Simulation summary

When KRhSe<sub>2</sub> [#160] is calculated with HSE06, the volume is 22.9 Å³/atom.
When BaYAg2 [P4/mmm] is calculated with r²SCAN+SOC, the density of states within about 0.4 eV of the Fermi level is 0.784 states/eV per atom.
We ran HSE06 on AgMnInSe3 [P1] and found that its electron effective mass is 0.16 m_e.
In the lab, CrPt3 (Pm-3m) shows a = 3.874 Å (quoted Cr-Cr distance along the cube edge). We ran r2SCAN on L12 CrPt<sub>3</sub> [#221] and found that its lattice constant a is 3.896 Å, its density is 17.89 g/cm³, its mean distance to the nearest neighbour is 2.755 Å, its shortest distance from Cr to its first shell of neighbours is 2.755 Å and its longest distance from Cr to its first shell of neighbours is 2.755 Å.
When AlBGaSb<sub>3</sub> [#44] is calculated with PBEsol+D3(BJ)-ATM, the elastic Debye temperature is 296.8 K.
When BaSrF2 [R-3m] (-1.5% biaxial strain in the (0001) plane) is calculated with HSE12s, the volume is 27.8 Å³/atom.
We ran optB88-vdW on ordered AlP<sub>0.5</sub>Sb<sub>0.5</sub> [#160] (+2.25% [0001] uniaxial strain) and found that its energy relative to the unstrained cell is 4.546 meV/atom and its uniaxial stress, positive in tension is 2.581 GPa.
We ran SevenNet-0 (machine-learned potential) on BaSrCa2O4 [P4/mmm] and found that its formation energy is -2.67 eV/atom.
We ran LDA on O<sub>6</sub>PbSr<sub>2</sub>Ti [#225] and found that its mean electronic relative permittivity is 5.578, its long-wavelength refractive index (mean over directions) is 2.362 and its birefringence (extraordinary less ordinary index) is 0.000.
We ran r2SCAN on CdMgO2 [P4/mmm] and found that its volume is 11.6 Å³/atom.
When LaBiO2Br2 [P4mm] is calculated with HSE06, the computed smallest direct gap is 3.666 eV and the hole mass (harmonic mean over directions) is 1.304 m_e.
When VNbRh6 [P4/mmm] is calculated with r2SCAN, the resistivity at 300 K is 10.4 μΩ cm.